When MgNi2Si2 (#63) is calculated with DFT (r2SCAN), the cell parameter a is 6.331 angstrom, the unit-cell edge length b is 5.120 angstrom, the lattice constant c is 8.584 angstrom, the ρ is 4.724 g/cm^3 and the average nearest-neighbor distance is 2.349 angstrom. When ordered Hf0.5Ti0.5WSi (#38) is calculated with DFT (r2SCAN), the cell parameter a is 3.391 angstrom, the unit-cell edge length b is 4.515 angstrom, the lattice constant c is 12.31 angstrom, the ρ is 11.46 g/cm^3 and the average nearest-neighbor distance is 2.549 angstrom. We ran DFT (r2SCAN) on perovskite bismuth indate (#33) and found that its volume is 14.2 Å3/atom. Measurements on it find a volume of 13.99 Å³/atom (diffraction). When Ru2FeAl (#225) (spins parallel) is calculated with DFT (LDA), the maximum local spin moment is 2.394 Bohr magnetons.